With r2SCAN meta-GGA, we obtain for GaLuO3 (Pm-3m) a volume of 10.8 Å^3/atom.
With r2SCAN meta-GGA, we obtain for CdPb5S2Se4 (P1) a volume of 27.8 Å^3/atom.
With DFT (PBEsol), we obtain for Mg4Ag3Ge (R-3m) a volume of 17.9 Å^3/atom.
Calculations on In4Ni3Sn (P4mm) with optB88-vdW yield a volume of 19.0 Å^3/atom.
Calculations on schneiderhöhnite (As5Fe4O13) with DFT (PBEsol) (remark: not the ground state; doubtful: the cell isn't fully relaxed) yield a volume of 13.3 Å^3/atom. In the lab, it shows a volume of 13.43 Å³/atom (diffraction).
With MS2, we obtain for HOSeYb (P21/m) a volume of 15.6 Å^3/atom.
With r2SCAN meta-GGA, we obtain for CoMo4Ta (Cmmm) a volume of 15.4 Å^3/atom.
Calculations on BaO12Sn4SrTi2 (I4mm) (-1% (001) biaxial strain) with DFT (PBEsol) yield a volume of 13.1 Å^3/atom.
Calculations on K2AgF3 (P-3m1) with WC yield a volume of 17.1 Å^3/atom.
Calculations on S2Sn3Te (Immm) with DFT (PBEsol) yield a volume of 26.2 Å^3/atom.
With rVV10, we obtain for C2H6Cl5SeTa (Cmc21) a volume of 17.0 Å^3/atom.
With DFT (PBEsol), we obtain for Mg2Ni (Fm-3m) a volume of 18.7 Å^3/atom. As measured, Mg2Ni (P6222) has a volume of 17.25 Å³/atom (diffraction).